As measured, LaAs (Fm-3m) has a volume of 29.09 Å³/atom (diffraction). B1 lanthanum arsenide was studied in r2SCAN+rVV10, where its atomic volume equals 29.4 A^3/atom.
Within r2SCAN+rVV10, AgAu$_{2}$P$_{5}$Ti in No. 12 is found to have an atomic volume of 17.1 A^3/atom.